Sn2Pb3S4Se (space group R3m) was studied in DFT (r2SCAN), where its lattice constant a equals 4.209 Å, its ρ equals 6.718 g cm⁻³ and its avg. NN distance rNN equals 2.955 Å.

As measured, WO3 (P4/ncc) has a = 5.288, c = 7.863 Å (diffraction). As measured, WO3 (P21/c) has a density of 7.16 g/cm³. α-WO3 (space group P4/ncc) was studied in hybrid DFT (HSE06), where its lattice constant a equals 5.248 Å, its c lattice constant equals 7.964 Å, its ρ equals 7.021 g cm⁻³, its avg. NN distance rNN equals 1.807 Å and its average distance from W to its 5 nearest neighbors equals 1.856 Å.

In the lab, NiZr2 (I4/mcm) shows a = 6.483, c = 5.267 Å (CuAl2 (C16) type, 298 K) and a density of 7.234 g/cm³ (single crystal, 293 K). Within DFT (r2SCAN), C16 NiZr2 is found to have a lattice constant a of 6.471 Å, a c lattice constant of 5.245 Å, a ρ of 7.294 g cm⁻³, an avg. NN distance rNN of 2.708 Å and an average distance from Ni to its 10 nearest neighbors of 2.726 Å.

Within DFT (r2SCAN), W2GaAlSc2O12 (space group P-3) is found to have a lattice constant a of 5.073 Å, a c lattice constant of 8.554 Å, a ρ of 6.501 g cm⁻³ and an avg. NN distance rNN of 1.941 Å.

Within DFT (r2SCAN), ZrMg2N2 (space group P-3m1) is found to have a lattice constant a of 3.197 Å, a c lattice constant of 7.730 Å, a ρ of 4.074 g cm⁻³ and an avg. NN distance rNN of 2.238 Å.

Within DFT (r2SCAN), Rh2CuGe (space group Fm-3m) is found to have a lattice constant a of 5.932 Å, a ρ of 10.88 g cm⁻³ and an avg. NN distance rNN of 2.569 Å.

Within hybrid DFT (HSE06), NbCuF6 (space group Fm-3m) is found to have a lattice constant a of 8.269 Å, a ρ of 3.178 g cm⁻³ and an avg. NN distance rNN of 1.941 Å.

Within hybrid DFT (HSE06), KCsPH (space group P3m1) is found to have a lattice constant a of 5.533 Å, a ρ of 2.566 g cm⁻³ and an avg. NN distance rNN of 2.431 Å.

In the lab, unstrained SnCl2 (Pnma) shows a density of 3.9 g/cm³ (298 K). SnCl2 (space group C2/m) (+1.2% (100) biaxial strain) was studied in r²SCAN+rVV10, where its lattice constant a equals 12.01 Å, its length of lattice vector b equals 4.217 Å, its c lattice constant equals 9.633 Å, its ρ equals 3.872 g cm⁻³, its avg. NN distance rNN equals 2.737 Å and its shortest Cl–neighbor distance in the first coordination shell equals 2.627 Å.

Ga4SrBa3Si4 (space group P-6m2) (-1.5% uniaxial deformation along [0001]) was studied in DFT-PBEsol (remark: doubtful), where its lattice constant a equals 8.426 Å, its shortest Ga–neighbor distance in the first coordination shell equals 2.421 Å and its maximum distance from Ga to its first-shell neighbors equals 2.445 Å.

YPt3P (space group P4mm) (-3% biaxial strain in the (001) plane) was studied in DFT (r2SCAN), where its lattice constant a equals 3.858 Å, its c lattice constant equals 5.621 Å, its ρ equals 14.00 g cm⁻³, its avg. NN distance rNN equals 2.420 Å, its shortest Pt–neighbor distance in the first coordination shell equals 2.254 Å and its maximum distance from Pt to its first-shell neighbors equals 2.351 Å.

BiMgNaO4 (space group I-4) (pressure: 20 GPa) was studied in hybrid DFT (HSE06), where its lattice constant a equals 5.308 Å, its c lattice constant equals 5.672 Å, its ρ equals 6.655 g cm⁻³, its avg. NN distance rNN equals 1.952 Å and its Bi-site bond length averaged over the 4 nearest neighbours equals 1.971 Å.

TiRh5 (space group Cmmm) (-1% uniaxial strain along [001]) was studied in DFT (r2SCAN), where its lattice constant a equals 3.817 Å, its length of lattice vector b equals 11.53 Å, its c lattice constant equals 3.776 Å, its ρ equals 11.24 g cm⁻³, its avg. NN distance rNN equals 2.679 Å and its shortest Ti–neighbor distance in the first coordination shell equals 2.685 Å.

Zn2TeSe (space group Cm) (+2.4% (001) biaxial strain) was studied in DFT-PBEsol, where its lattice constant a equals 15.36 Å, its length of lattice vector b equals 4.236 Å, its ρ equals 4.619 g cm⁻³, its avg. NN distance rNN equals 2.484 Å, its shortest Se–neighbor distance in the first coordination shell equals 2.415 Å and its relative change in the (001) interplanar spacing equals -2.874 %.

In the lab, unstrained GaAgS2 (chalcopyrite, I-42d) shows a = 5.755, c = 10.28 Å (298 K) and a density of 4.72 g/cm³ (X-ray). chalcopyrite GaAgS2 (space group I-42d) (+2.4% uniaxial deformation along [110]) was studied in hybrid DFT (HSE06), where its lattice constant a equals 5.842 Å, its c lattice constant equals 10.28 Å, its ρ equals 4.578 g cm⁻³, its avg. NN distance rNN equals 2.362 Å, its shortest S–neighbor distance in the first coordination shell equals 2.291 Å and its maximum distance from S to its first-shell neighbors equals 2.600 Å.

As measured, VB2 (P6/mmm) has a = 3, c = 3.05 Å (AlB2 type, approximate) and a density of 5.066 g/cm³ (hexagonal). AlB2-type VB2 was studied in DFT (r2SCAN), where its lattice constant a equals 2.985 Å, its c lattice constant equals 3.014 Å, its ρ equals 5.180 g cm⁻³, its avg. NN distance rNN equals 1.912 Å, its shortest B–neighbor distance in the first coordination shell equals 1.723 Å and its maximum distance from B to its first-shell neighbors equals 1.723 Å.

Al3InSb4 (space group Pmm2) (+1.6% uniaxial deformation along [100]) was studied in DFT (r2SCAN), where its lattice constant a equals 4.503 Å, its length of lattice vector b equals 8.866 Å, its c lattice constant equals 6.213 Å, its ρ equals 4.571 g cm⁻³, its avg. NN distance rNN equals 2.693 Å and its shortest Al–neighbor distance in the first coordination shell equals 2.668 Å.

Within DFT (r2SCAN), Ga5InN6 (space group P31m) is found to have a lattice constant a of 5.619 Å, a c lattice constant of 5.264 Å, a ρ of 6.316 g cm⁻³, an avg. NN distance rNN of 1.959 Å and an average distance from Ga to its 4 nearest neighbors of 1.954 Å.

In experiments on MgCN2 (R-3m) at ambient pressure, a = 3.273, c = 14.128 Å (powder X-ray diffraction). Within DFT (r2SCAN), MgCN2 (space group R-3m) (pressure: 8 GPa) is found to have a lattice constant a of 3.155 Å, a c lattice constant of 14.02 Å, a ρ of 2.651 g cm⁻³, an avg. NN distance rNN of 1.449 Å, a shortest N–neighbor distance in the first coordination shell of 1.219 Å and a maximum distance from N to its first-shell neighbors of 1.219 Å.

Al2GaN3 (space group Imm2) was studied in DFT (r2SCAN), where its lattice constant a equals 3.121 Å, its length of lattice vector b equals 9.361 Å, its c lattice constant equals 4.409 Å, its ρ equals 4.272 g cm⁻³, its avg. NN distance rNN equals 1.897 Å and its average distance from Ga to its 4 nearest neighbors equals 1.951 Å.

Within DFT (r2SCAN), Al4P2AsSb (space group Amm2) (-1.5% (001) biaxial strain) is found to have a lattice constant a of 3.967 Å, a length of lattice vector b of 7.940 Å, a c lattice constant of 11.57 Å, a ρ of 3.341 g cm⁻³, an avg. NN distance rNN of 2.417 Å and a shortest As–neighbor distance in the first coordination shell of 2.454 Å.

ZnAg2 (space group I4/mmm) was studied in DFT (r2SCAN), where its lattice constant a equals 2.883 Å, its c lattice constant equals 11.64 Å, its ρ equals 9.646 g cm⁻³, its avg. NN distance rNN equals 2.756 Å, its shortest Zn–neighbor distance in the first coordination shell equals 2.756 Å and its maximum distance from Zn to its first-shell neighbors equals 2.883 Å.

L12 Pd3V (+2.4% (111) biaxial strain) was studied in DFT (r2SCAN) (remark: not the ground state), where its lattice constant a equals 3.923 Å, its ρ equals 10.19 g cm⁻³, its avg. NN distance rNN equals 2.740 Å, its shortest Pd–neighbor distance in the first coordination shell equals 2.740 Å and its maximum distance from Pd to its first-shell neighbors equals 2.807 Å.

ZnCd3S2Te2 (space group P3m1) (pressure: 6 GPa) was studied in hybrid DFT (HSE06), where its lattice constant a equals 4.176 Å, its c lattice constant equals 13.78 Å, its ρ equals 5.763 g cm⁻³ and its avg. NN distance rNN equals 2.475 Å.